First-principles data

Q: What does DFT-HSE06 give for tetragonal Y2CuZn in P4/mmm?
A: The elastic Debye temperature is 297.8 K.

Task: estimate the DFT-HSE06 result for TaRh5 in Cmmm.
Answer: elastic Debye temperature 470.9 K

Q: What does DFT (LDA) give for HfGeO4 in I41/amd?
A: The elastic Debye temperature is 517.6 K.

Q: What does DFT-PBEsol give for tetragonal Na2MgSiSe4 in I-42m?
A: The elastic Debye temperature is 219.9 K.

Q: What does MACE-MPA-0 (machine-learned potential) give for orthorhombic Mn6Al2GaSi3 in Immm?
A: The elastic Debye temperature is 458.4 K.

Task: estimate the DFT-PBEsol result for rhombohedral SrPbSSe in R3m.
Answer: elastic Debye temperature 240.9 K

Task: estimate the DFT-PBEsol result for Be3Mg5S6Se2 in P3m1.
Answer: elastic Debye temperature 349.1 K

In experiments on SrSi2 (P4332), the Debye temperature is 380 K (polycrystal, from elastic constants, quoted from Hashimoto et al.).
Q: What does PET-OMat-S (machine-learned potential) give for hexagonal SrSi2 (strontium disilicide) in P63/mmc?
A: The elastic Debye temperature is 333.0 K.

Task: estimate the DFT-PBEsol result for tetragonal Ni2CuPb in I4/mmm.
Answer: elastic Debye temperature 254.9 K

Task: estimate the SG4 result for tetragonal ordered Cd0.6Zn0.4Se0.2Te0.8 in I-4m2.
Answer: elastic Debye temperature 180.1 K

Q: What does DFT-r2SCAN give for tetragonal MgAg2SiS4 in I-42m?
A: The elastic Debye temperature is 262.6 K.

Task: estimate the DFT-PBEsol result for CsSbSTe in R3m.
Answer: elastic Debye temperature 189.5 K

Q: What does GAM give for Mg2In2Br5Cl in I4/mmm?
A: The elastic Debye temperature is 191.5 K.

Q: What does DFT-PBEsol give for tetragonal La2ScZn in P4mm?
A: The elastic Debye temperature is 230.5 K.

Q: What does DFT-r2SCAN give for orthorhombic ZrMoSi in Pnma?
A: The elastic Debye temperature is 502.9 K.

Q: What does DFT-PBEsol give for rhombohedral ordered Cd0.5Zn0.5Se0.75Te0.25 in R3m?
A: The elastic Debye temperature is 208.9 K.

Q: What does DFT-HSE06 give for rhombohedral CrAlGa3 in R-3m?
A: The elastic Debye temperature is 472.6 K.

Task: estimate the DFT-PBEsol result for rhombohedral LaPd2Cd in R-3m.
Answer: elastic Debye temperature 213.1 K

Q: What does DFT-PBEsol give for TiRh2Ga in P4/mmm?
A: The elastic Debye temperature is 389.4 K.

Q: What does DFT-HSE06 give for trigonal CsRbSeF6 in P3m1?
A: The elastic Debye temperature is 160.0 K.

Q: What does DFT-PBEsol give for monoclinic ordered Sr2SeBr0.5Cl1.5 in Cm?
A: The elastic Debye temperature is 176.5 K.

Task: estimate the DFT-HSE06 result for orthorhombic ZrAlB4 in Pmmm (superlattice, 1/1 stacking).
Answer: elastic Debye temperature 887.1 K

Q: What does DFT-PBEsol give for rhombohedral BaMgTe2 in R-3m?
A: The elastic Debye temperature is 193.1 K.

Task: estimate the DFT-PBEsol result for YZrAs2 in R-3m.
Answer: elastic Debye temperature 371.3 K

Task: estimate the DFT-PBEsol result for PdAg4Sn in C2/m.
Answer: elastic Debye temperature 219.6 K

Task: estimate the DFT-PBEsol result for orthorhombic CaB2S4 in Cccm.
Answer: elastic Debye temperature 458.4 K

Q: What does DFT-PBEsol give for tetragonal NbCu3 in P4/mmm?
A: The elastic Debye temperature is 367.8 K.

Task: estimate the PET-MAD-S 1.6+D3(BJ) (machine-learned potential) result for MgAs4 in P21/c.
Answer: elastic Debye temperature 295.3 K

Q: What does DFT-PBEsol give for rhombohedral CaMgSe2 in R-3m?
A: The elastic Debye temperature is 347.2 K.

Q: What does DFT-PBEsol give for rhombohedral YCuOS in R-3m?
A: The elastic Debye temperature is 429.6 K.

Task: estimate the PET-OMat-S (machine-learned potential) result for orthorhombic CoPt in Pmma (remark: not the ground state).
Answer: elastic Debye temperature 298.5 K

Task: estimate the PET-OMat-S (machine-learned potential) result for trigonal AlIn5P6 in P-31m.
Answer: elastic Debye temperature 195.6 K